Calculated properties

VTaF (space group Cm, #8), under biaxial strain of +3% in the (001) plane by DFT (r2SCAN) => calculated energy band gap 0.00 eV
rock-salt NaF (space group Fm-3m) by PBE0@PBE => calculated energy band gap 9.02 eV [experimental value: optical gap = 10.71 eV]
CaHBO$_3$ (space group P2$_1$/c, #14) by HSE06@PBE => calculated energy band gap 6.67 eV
Ga$_2$AlN$_3$ (space group Cmc2$_1$, #36), ε_[010] = +3.6%, uniaxial by GLLB-SC => calculated energy band gap 4.00 eV [experimental value: Ga2AlN3 (alloy, P63mc): band gap = 4.09 eV (film, photoluminescence peak)]
HgCdSSe (space group P3m1, #156) by hybrid DFT (HSE06) => calculated energy band gap 0.50 eV
TiO$_2$ (space group P6$_2$22, #180) by GW (G0W0 from PBE) => calculated energy band gap 5.50 eV [experimental value: TiO2 (phase not stated): band gap = 3.0 eV (298 K)]
Sn$_5$SiGe$_6$ (space group P3m1, #156), under biaxial strain of +1% in the (11$\bar{2}$0) plane by DFT (PBEsol) => calculated energy band gap 0.00 eV
HfS$_2$ (space group P6$_3$/mmc, #194) by PBEsol0 => calculated energy band gap 1.36 eV [experimental value: HfS2 (hexagonal): band gap = 2.0 eV (indirect)]
Mg5S3Se2 (space group R3m) by optB88-vdW => calculated energy band gap 2.82 eV
Al$_3$InSb$_2$As$_2$ (space group Amm2, #38), same cell size and shape as GaAl$_3$Sb$_2$As$_2$ by DFT (PBE) => calculated energy band gap 0.39 eV
HfTiO4 (space group Pnc2), +1.2% biaxial strain in the (001) plane by DFT (PBE) => calculated energy band gap 3.01 eV [experimental value: HfTiO4 (orthorhombic, Pbcn): optical gap = 3.42 eV (film, as deposited, indirect allowed transition, XPS Hf:Ti 0.48:0.52, optical absorption)]
SnGe$_3$Se$_4$ (space group Pm, #6), ε = -3.6% along [010], all other strain components zero by hybrid DFT (HSE06) => calculated energy band gap 0.62 eV
NiPd$_5$Ge$_3$ (space group Amm2, #38), ε = +3.6% along [010], all other strain components zero by DFT (PBEsol) => calculated energy band gap 0.00 eV
NbW (space group Pm-3m), at 12 GPa by LDA (VWN) => calculated energy band gap 0.00 eV
normal spinel Ga$_2$MgO$_4$, under biaxial strain of -2% in the (001) plane by HSE06@PBE => calculated energy band gap 4.75 eV
Fe4Co3 (space group R3) by DFT (PBEsol) => calculated energy band gap 0.00 eV
ZnSe (space group F$\bar{4}$3m, #216), same cell size and shape as ZnS by PBE+D3(BJ) => calculated energy band gap 1.90 eV [experimental value: unstrained ZnSe (wurtzite, P63mc): band gap = 2.8 eV]
β-Ga$_2$O$_3$ (space group C2/m, #12) by GLLB-SC => calculated energy band gap 4.55 eV [experimental value: band gap = 4.8 eV (β, 298 K)]
WSnO$_5$ (space group Cc, #9), P = 6 GPa by MS2 => calculated energy band gap 1.61 eV
In2GaAl2Sb5 (space group Cm), -4.5% biaxial strain in the (001) plane, other dimensions held by HSE06@PBE => calculated energy band gap 1.07 eV
PbMgS2 (space group R3m) by DFT (r2SCAN) => calculated energy band gap 1.28 eV
NbSi7C8 (space group P3m1) by LAK => calculated energy band gap 0.00 eV
Cs2AuInBr6 (space group Fm-3m), on the lattice of Cs2AgInBr6 by hybrid DFT (HSE06) => calculated energy band gap 0.00 eV
α-quartz SiO2 (space group P3221), at 1.5 GPa by PBE0+D4 => calculated energy band gap 8.55 eV [experimental value: SiO2 (quartz, P3121) at ambient pressure: band gap = 9.0 eV (approximate)]